DFT results

Task: estimate the r2SCAN meta-GGA result for orthorhombic selenious anhydride (space group P2₁2₁2₁).
Answer: crystal density 4.034 g/cm3, average nearest-neighbor distance 1.676 Å, lattice constant a 4.350 Å, cell length c 8.084 Å and average of the 4 shortest interatomic distances from the Se site 1.987 Å
In the lab, SeO2 (downeyite, P42/mbc) shows a density of 4.15 g/cm³.

Q: What does HSE06 hybrid DFT give for rhombohedral Al3 In2 P2 Sb3 (space group R3m) (pressurized to 0.5 GPa)?
A: The calculated energy gap is 0.49 eV.

Task: estimate the DFT (PBEsol) result for hexagonal scandium monotelluride (space group P6̄m2).
Answer: atomic volume 24.4 Å³/atom
When ScTe (P63/mmc) is measured, the volume is 24.71 Å³/atom (293 K, diffraction).

Task: estimate the SCAN result for cubic Ir1 Ni1 V6 (space group Pm3̄).
Answer: enthalpy of formation -0.43 eV atom⁻¹

Task: estimate the r2SCAN meta-GGA result for cubic Ag1 Al1 Ir1 Nb1 (space group F4̄3m).
Answer: N(E) within ~0.2 eV of E_F 0.282 states/eV per atom and average electron speed at the Fermi level 1.734 10⁵ m/s

Task: estimate the rSCAN result for rhombohedral Ba1 Br6 Ni1 (space group R3̄m).
Answer: N(E) within ~0.2 eV of E_F 0.322 states/eV per atom

Task: estimate the AM05 result for NaLiCdO2 (space group P3m1) (+3% biaxial strain in the (11-20) plane).
Answer: atomic volume 13.2 Å³/atom

Q: What does r2SCAN meta-GGA give for tetragonal Ce1 O4 Sn1 (space group P4/mmm)?
A: The atomic volume is 12.2 Å³/atom.